Crystal & Space group & Method & Result & expt. \\
\hline
Ca$_3$Te$_2$Se & #164 & r2SCAN+rVV10 & Pugh's ratio B/G 1.50; longitudinal elastic wave velocity (v$_l$) 4.49 km s⁻¹; speed of sound (transverse waves) 2.67 km s⁻¹; mean acoustic wave velocity 2.96 km s⁻¹; Debye temperature (Θ$_D$) 284 K; minimum lattice thermal conductivity κ$_{min}$ 0.57 W/(m K) & - \\
MnSnTeO$_6$ & #163 & r2SCAN+U & highest spin moment in any atom-centred sphere 4.36 μ_B; mean spin-splitting energy over the uppermost 1 eV of the occupied bands 0.007 eV; mean spin splitting ⟨ΔE$_s$⟩ of the empty bands (lowest 1 eV) 0.004 eV; total energy of the lowest non-AM ordering minus that of the lowest AM ordering 1.1 meV per magnetic atom & MnSnTeO6 (chiral trigonal, MnSb2O6 type, P321): ordered moment = 5.1 μB (for Mn, 3 K, neutron powder diffraction) \\
SrCaPbBr$_6$ & #102 & r2SCAN+rVV10 & V$_{zz}$(Sr) 1.62 ×10²¹ V/m²; electric field gradient asymmetry η at the strontium nucleus 0.81; Sr quadrupolar coupling constant C$_Q$ (absolute value) 12.0 MHz; frequency of the uppermost Sr NQR line 1.89 MHz; V$_{zz}$(Ca) -0.64 ×10²¹ V/m²; electric field gradient asymmetry η at the calcium nucleus 0.37 & - \\
ZnCoMnF$_6$ & #163 & HSE06 & calculated direct band gap 4.42 eV & - \\